Computed values

Experimentally, CdS (F-43m) has a volume of 24.81 Å³/atom (diffraction). According to PET-OMat-S+D3(BJ) (machine-learned potential), CdS (R-3m) has a volume of 25 Å³/atom.
According to MS1, PbTi$_4$SiC$_2$ (P$\bar{6}$m2, no. 187) has a volume of 14 Å³/atom.
According to r2SCAN meta-GGA, Cd2Be4Se3S3 (P1) has a volume of 19 Å³/atom.
At the GGA-PBEsol level, CrB-type ScSi (Cmcm, no. 63) (at 4 GPa) shows a volume of 17 Å³/atom.
According to EAM (force field), Pd$_5$Fe$_2$ (Immm, no. 71) has a volume of 14 Å³/atom.
According to BLYP, Sr2FeNbO6 (C2/m) (remark: not the ground state) has a volume of 13 Å³/atom.
At the PET-MAD-S 1.6 (machine-learned potential) level, Hf2Se3 (R-3) shows a volume of 23 Å³/atom.
At the HSE06 hybrid DFT level, MnBaAs (P4/nmm, no. 129) (at 4.5 GPa) (remark: doubtful: it relaxed to a cell whose proportions differ from the given one's by over 8%) shows a volume of 24 Å³/atom.